Computed values

Ga2PdPtTi2 (P-6m2, No. 187) by DFT-PBEsol → average volume per atom 14.9 Å3/atom
Sn2PtCdO6 (Cmmm, No. 65), uniaxial strain ε = +1.5% along [001] by TM → average volume per atom 12.9 Å3/atom
monoclinic copper germanium sulphide (Cc, No. 9), uniaxial strain ε = -0.8% along [001] by DFT (r2SCAN) → average volume per atom 18.2 Å3/atom
epsilon1-tricopper germanide (Pmmn, No. 59), -1.5% equibiaxial strain in (001) by PET-OMat-S (machine-learned potential) → average volume per atom 12.6 Å3/atom
HfSrP2 (R-3m, No. 166) by PET-MAD-S 1.6 (machine-learned potential) → average volume per atom 22.7 Å3/atom
RbK3Cl4F4 (Amm2, No. 38) by DFT (r2SCAN) → average volume per atom 22.6 Å3/atom
ordered MgTe0.25Se0.75 (Pm-3m, No. 221) by r2SCAN-L → average volume per atom 21.8 Å3/atom
In6NP4As (P3m1, No. 156), at p = 2 GPa by r2SCAN+D4 → average volume per atom 23.6 Å3/atom
zinc metagermanate ilmenite by DFT (LDA) → average volume per atom 9.6 Å3/atom
Mo3Ta2Ti (Cmm2, No. 35) by WC → average volume per atom 16.3 Å3/atom
CoMg5 (P4/mmm, No. 123) by DFT (LDA) → average volume per atom 18.3 Å3/atom
Hg3Cd2STe4 (Cm, No. 8) by HISS+SOC → average volume per atom 32.4 Å3/atom
BaFBr (Pnma, No. 62) by DFT-PBEsol → average volume per atom 30.5 Å3/atom [experimental value: BaFBr (P4/nmm): volume = 25.20 Å³/atom (diffraction)]
Rb2Sb2SSe3 (P1) by DFT (r2SCAN) → average volume per atom 36.1 Å3/atom
chalcopyrite BeGeN2 by TPSS → average volume per atom 9.5 Å3/atom
AlSiTe3 (C2/m, No. 12), +0.5% equibiaxial strain in (001) by rVV10 → average volume per atom 30.3 Å3/atom
IrSc2Mg (P4/mmm, No. 123) by DFT-PBEsol → average volume per atom 19.9 Å3/atom
In6Zn3Hf2La (C2/m, No. 12) by hybrid DFT (HSE06) → average volume per atom 21.6 Å3/atom
CsWBr6 (R-3m), +3% biaxial strain in the (0001) plane by hybrid DFT (HSE06) → average volume per atom 39.5 Å3/atom
melonite (nickel ditelluride) by DFT (LDA) → average volume per atom 21.3 Å3/atom [experimental value: volume = 22.94 Å³/atom (diffraction)]
ScAsSe (I4/mmm, No. 139) by DFT (r2SCAN) → average volume per atom 19.7 Å3/atom
ordered CdS0.5Se0.5 (R3m, No. 160), -3% equibiaxial strain in (0001) by PET-OMat-S (machine-learned potential) → average volume per atom 27.0 Å3/atom
TaRbF3 (Pm-3m, No. 221), -2.25% equibiaxial strain in (001) by DFT-PBEsol → average volume per atom 15.4 Å3/atom
InAl2As3 (P3m1) by PET-OMAD-S+D3(BJ) (machine-learned potential) → average volume per atom 23.9 Å3/atom
NbWRuCu (Pmm2) by DFT-PBEsol → average volume per atom 14.5 Å3/atom
ordered Mo0.25W0.75 (Immm, No. 71), -2% equibiaxial strain in (010) by DFT-PBEsol → average volume per atom 15.2 Å3/atom
CsLaO2 (P63/mmc) by PET-MAD-S 1.6 (machine-learned potential) → average volume per atom 20.9 Å3/atom
BaOCl (C2/m, No. 12) by HSE06+D3 → average volume per atom 24.0 Å3/atom
SnNi4SiO8 (F-43m, No. 216), at p = 8 GPa by rigid-ion Morse (force field) → average volume per atom 10.1 Å3/atom
L12 Ni3Pt, +1% equibiaxial strain in (001) by DFT-PBEsol → average volume per atom 11.8 Å3/atom
LaSbS2F2 (Pmn2_1, No. 31), +1.5% equibiaxial strain in (001) by DFT (r2SCAN) → average volume per atom 20.2 Å3/atom
RhTiZr2 (P4/mmm, No. 123) by PET-OMat-S (machine-learned potential) → average volume per atom 18.9 Å3/atom